compound & symmetry & case & theory & remark & result & lab value \\
\hline
PtB & P-3m1 & - & r²SCAN & - & lattice constant a 3.090 Å; lattice constant c 5.618 Å; density 14.72 g/cm³; mean distance to the nearest neighbour 2.081 Å & PtB (P63/mmc): density = 17.253 g/cm³ (X-ray) \\
In4AsPSb2 & I-4 & uniaxial [001] strain of +2% & SOGGA & without LO-TO splitting & highest zone-center phonon 302 cm-1 & - \\
beta-cristobalite SiO2 & I-42d & uniaxial [110] strain of +2% & PET-MAD-S 1.6+D3(BJ) (machine-learned potential) & - & volume 14.8 Å³/atom & unstrained SiO2 (P3121): volume = 12.56 Å³/atom (diffraction) \\
Ta6CN2 & P312 & - & HSE & - & elastic constant C33 549.5 GPa; elastic constant C44 181.9 GPa; Poisson's ratio (Hill average) 0.264; longitudinal speed of sound in a polycrystal 5.847 km/s; transverse speed of sound in a polycrystal 3.313 km/s; elastic Debye temperature 462.5 K & - \\
MgMnCu4Si2S8 & Pm & - & GGA-PBEsol & - & volume 18.0 Å³/atom & - \\
HfZr2SiC4 & P3m1 & (11-20) plane strained biaxially by -0.75% & LDA & - & energy relative to the unstrained cell 1.342 meV/atom; mean in-plane stress, positive in tension -1.968 GPa & - \\
TiTe2 & P63mc & - & r²SCAN & - & density of states within about 0.2 eV of the Fermi level 0.436 states/eV per atom & - \\
ZrS2 & P63mc & uniaxial [0001] strain of +1.2% & PET-OMat-S+D3(BJ) (machine-learned potential) & - & volume 22.3 Å³/atom & - \\
Ti3Zn2Ge & P4/mmm & - & HSE & - & calculated band gap 0.00 eV & - \\
Mg4ZnSe5 & R-3m & - & LDA & - & formation energy -1.04 eV/atom & - \\
Pd9CdIn2 & P-3m1 & - & HSE & - & lowest optical phonon at the zone centre (negative if imaginary) 65.22 cm⁻¹ & - \\
CdHgZn2S4 & I-42m & - & r²SCAN & - & hole mass (harmonic mean over directions) 0.326 m_e & - \\
In3NAs2 & P3m1 & (10-10) plane strained biaxially by -1% & SCAN & - & density of states within about 0.2 eV of the Fermi level 0.104 states/eV per atom & - \\
Li2MgZnSb2 & P-4m2 & - & GGA-PBEsol & doubtful & static dielectric constant 18.1 & - \\
Li6Ag2B & Fm-3m & - & GGA-PBEsol & - & calculated band gap 0.00 eV & - \\
Sr2GeSe4 & Ama2 & - & r²SCAN & without LO-TO splitting & highest zone-center phonon 285 cm-1 & - \\
SrNi2Si2 & I4/mmm & - & HSE03 & - & volume 16.7 Å³/atom & - \\
ZrSn2GeO8 & I-4 & - & GGA-PBEsol & without LO-TO splitting & highest zone-center phonon 727 cm-1 & - \\
HfTaGe & Fmmm & - & r²SCAN & - & resistivity at 300 K 32.2 μΩ cm & - \\
hcp Ir & P63/mmc & - & r²SCAN & doubtful & mean Fermi velocity 5.389 10⁵ m/s & - \\
Hf2InN & P63/mmc & - & optB88-vdW & - & volume 16.9 Å³/atom & - \\
Nb2VW & Fm-3m & - & GGA-PBEsol & without LO-TO splitting & highest zone-center phonon 252 cm-1 & - \\
Cd3Hg3Se5Te & P3m1 & (10-10) plane strained biaxially by -0.5% & GGA-PBEsol & - & volume 29.3 Å³/atom & - \\
MgHg2Zn5S8 & P3m1 & - & TASK & - & hole mass (harmonic mean over directions) 0.647 m_e & - \\